{"formula": "ST12 Ge", "case": "(100)-plane biaxial strain: -1.5%", "xc": "DFT-HSE06", "strong-absorption onset (α = 10 μm⁻¹) [eV]": 1.646, "reflectivity at 589 nm [%]": 55.50, "optical constant n at 589 nm": 6.273, "imaginary part of the refractive index at 589 nm": 1.869, "optical constant n at 193 nm": 1.035, "imaginary part of the refractive index at 193 nm": 2.747, "measured": "unstrained Ge (amorphous): refractive index = 4 (long-wavelength limit)"}
{"formula": "Cs4MgCdSi2", "sg": "C2/m", "xc": "DFT-r2SCAN", "ΔE_f [eV atom⁻¹]": -0.04}
{"formula": "Pd3Al", "sg": "Fm-3m", "xc": "SCAN+rVV10", "cell volume per atom [A^3/atom]": 14.3}
{"formula": "Ta3Pt4Cu", "sg": "Pmmm", "xc": "DFT-PBEsol", "density of states within about 0.2 eV of the Fermi energy [states/eV per atom]": 0.576}
{"formula": "HfIn2MgO6", "sg": "No. 148", "case": "using the MgLa2HfO6 cell parameters", "xc": "r2SCAN0", "calculated band-gap energy [eV]": 4.50}
{"formula": "InTa4C2As", "sg": "No. 187", "xc": "PET-OMat-S (machine-learned potential)", "Hill-averaged shear modulus G_H [GPa]": 109.7, "E_Hill [GPa]": 273.7, "c11 [GPa]": 298.3, "c12 [GPa]": 84.99, "c13 [GPa]": 135.3, "c33 [GPa]": 328.9}
{"formula": "Al2CaAs2", "sg": "No. 166", "case": "shear strain of +3.6% between the [1-100] and [11-20] directions", "xc": "DFT-r2SCAN", "calculated direct gap E_g,dir [eV]": 1.346}
{"formula": "L12 Pd3V", "case": "(001)-plane biaxial strain: +1%", "xc": "WC", "density of states within about 0.2 eV of the Fermi energy [states/eV per atom]": 1.214, "degree of spin polarisation around E_F [%]": 87.76, "maximum spin magnetic moment on a single atom [μB]": 1.361}
{"formula": "Mn6S3SeTe2", "sg": "No. 8", "xc": "DFT-PBEsol", "density ρ [g/cm³]": 4.309, "average distance from each atom to its closest neighbor [Å]": 2.456, "lattice parameter a [Å]": 15.17, "cell length b [Å]": 4.082, "c [Å]": 9.814, "angle between the a and c axes of the conventional cell [°]": 105.5}
{"formula": "fcc Co", "xc": "vdW-DF-cx", "elastic Debye temperature θ_D [K]": 525.6, "measured": "Debye temperature = 410 K (cubic)"}
{"formula": "Rh4NiPtAl6", "sg": "P4/mmm", "xc": "DFT-PBEsol", "density of states within about 0.4 eV of the Fermi energy [states/eV per atom]": 0.362}
{"formula": "C14N2H6TeSe", "sg": "No. 1", "xc": "r2SCAN+D3(BJ)", "cell volume per atom [A^3/atom]": 12.1}
{"formula": "NiCo2Nb3Si3", "sg": "No. 156", "xc": "DFT-r2SCAN", "density ρ [g/cm³]": 6.603, "average distance from each atom to its closest neighbor [Å]": 2.399, "lattice parameter a [Å]": 3.854, "c [Å]": 10.55, "mean first-shell distance at the Nb site [Å]": 2.676}
{"formula": "RuTi4", "sg": "No. 166", "xc": "DFT (LDA)", "remark": "doubtful: it includes the strain energy of another functional's geometry", "ΔE_f [eV atom⁻¹]": -0.33}
{"formula": "Cd3ZnS4", "sg": "R-3m", "xc": "GW (G0W0@r2SCAN)", "strong-absorption onset (α = 10 μm⁻¹) [eV]": 3.348, "reflectivity at 589 nm [%]": 24.18, "optical constant n at 589 nm": 2.935, "imaginary part of the refractive index at 589 nm": 0.008, "optical constant n at 193 nm": 1.669, "imaginary part of the refractive index at 193 nm": 2.118}
{"formula": "LiCs5SbAs", "sg": "No. 160", "xc": "LAK", "remark": "doubtful: it includes the strain energy of another functional's geometry", "ΔE_f [eV atom⁻¹]": -0.48}
{"formula": "Cu2InGaO4", "sg": "R-3m", "xc": "r2SCAN+D3(BJ)-ATM", "ΔE_f [eV atom⁻¹]": -1.37}
{"formula": "Ti4ZrTe10", "sg": "No. 164", "xc": "rVV10", "c33 [GPa]": 47.53, "c44 [GPa]": 15.87, "Poisson's ratio (Hill)": 0.252}
{"formula": "Sn2CdMgCs4", "sg": "No. 12", "xc": "SOGGA", "elastic Debye temperature θ_D [K]": 107.9}
{"formula": "Al3AgBa", "sg": "No. 107", "xc": "HSEsol", "density of states within about 0.2 eV of the Fermi energy [states/eV per atom]": 0.373}
{"formula": "PtCd2O4", "sg": "No. 65", "xc": "WC", "elastic Debye temperature θ_D [K]": 332.5}
{"formula": "InPbI3", "sg": "Cmcm", "xc": "AM05", "calculated band-gap energy [eV]": 1.78}
{"formula": "Ni2CuSn3", "sg": "No. 167", "case": "using the Sn3CuAg2 cell parameters", "xc": "DFT-PBEsol", "bulk elastic modulus [GPa]": 32}
{"formula": "CsCl-type AuTi", "case": "under an applied pressure of 2.5 GPa", "xc": "DFT-PBEsol", "cell volume per atom [A^3/atom]": 16.4, "measured": "AuTi (Pm-3m) at ambient pressure: volume = 17.23 Å³/atom (diffraction)"}